Calculated properties

## titanium(IV) sulfide [Pa$\bar{3}$, no. 205]
DFT (PBEsol) results
mean atomic volume: 17 A^3/atom
lab value: TiS2 (C2/m): volume = 39.12 Å³/atom (diffraction)

## Cd3HgSTe3 [Pm], +0.5% biaxial strain in the (100) plane
DFT (PBEsol) results
theoretical bandgap: 0.0 eV